Simulation summary

Within rev-vdW-DF2, LaPtI in P3̄m1, #164 ((0001) in-plane biaxial strain of +2.25%, no out-of-plane cell relaxation) (remark: without LO-TO splitting) is found to have a top zone-centre optical mode of 162 cm⁻¹.
Within HSE06, RuRh₂Pt in I4̄m2, #119 (+0.5% uniaxial strain parallel to [001]) is found to have an atomic volume of 13.8 Å³ per atom.
BaPtP₂ in P2/m, #10 was studied in r2SCAN, where its D(E) averaged from about 0.2 eV below to about 0.2 eV above E_F equals 0.088 states/eV per atom, its isotropically averaged Drude plasma energy equals 1.776 eV and its directionally averaged resistivity–mean free path product equals 94.77 10⁻¹⁶ Ω m².
Within SevenNet-l3i5 (machine-learned potential), WCo4Al3 in I4/mmm (on the lattice of WRu4Al3) is found to have a lowest optical-branch frequency at the BZ center (negative for an imaginary mode) of 38.05 cm⁻¹.
α-TeO₂ in P4₁2₁2, #92 (biaxially strained by -1% in the (110) plane) was studied in r2SCAN, where its lowest optical-branch frequency at the BZ center (negative for an imaginary mode) equals 59.01 cm⁻¹, its average ε_∞ equals 5.106 and its orientationally averaged refractive index in the long-wavelength limit equals 2.260. In the lab, unstrained TeO2 (P41212) shows a refractive index of 2.26 (at 633 nm). In the lab, unstrained TeO2 (alpha, tetragonal paratellurite, P41212) shows an electronic permittivity of 5.38 (single crystal, along c, 300 K, FT-IR reflectance).
CsLuSeTe in R3m, #160 was studied in MS-B86bl, where its hole conductivity effective mass (directional harmonic mean) equals 0.381 mₑ.
SrMgS₂O₈ in R3̄, #148 was studied in PET-MAD-S 1.6+D3(BJ) (machine-learned potential) (remark: without LO-TO splitting), where its top zone-centre optical mode equals 1166 cm⁻¹.
Within r2SCAN, LiAgTa₂S₆ in R3, #146 is found to have a calculated band gap of 1.00 eV.
LiNbO3-type ZnTiO₃ (biaxially strained by +1.5% in the (0001) plane) was studied in rigid-ion Morse (force field), where its strain energy per atom equals 5.556 meV atom⁻¹ and its mean in-plane stress σ_∥ (positive = tensile) equals 5.762 GPa.
YAgS2 in P2/m was studied in Hartree-Fock, where its calculated minimum direct band gap equals 9.556 eV.
CdSbO₂I in P2₁/m, #11 was studied in HSE06, where its lowest optical-branch frequency at the BZ center (negative for an imaginary mode) equals 40.49 cm⁻¹.
Within r2SCAN, ScGe₂SbSe₄S in Cm, #8 is found to have an atomic volume of 25.4 Å³ per atom.
Within Stillinger-Weber (force field), Cd6HgS6Se in R3m is found to have an atomic volume of 25.3 Å³ per atom.
Within LDA, SrCdO₂ in R3̄m, #166 (remark: without LO-TO splitting) is found to have a top zone-centre optical mode of 443 cm⁻¹.
AgAlS₂ in P3m1, #156 was studied in HSE06, where its calculated minimum direct band gap equals 2.963 eV. In experiments on AgAlS2 (chalcopyrite, I-42d), the band gap is 3.13 eV.
Cu₂CdSiSTe₂Se in Cm, #8 (sheared by +1.2% between the [100] and [010] axes) was studied in PBEsol, where its strain energy per atom equals 0.159 meV atom⁻¹ and its shear stress equals 0.180 GPa.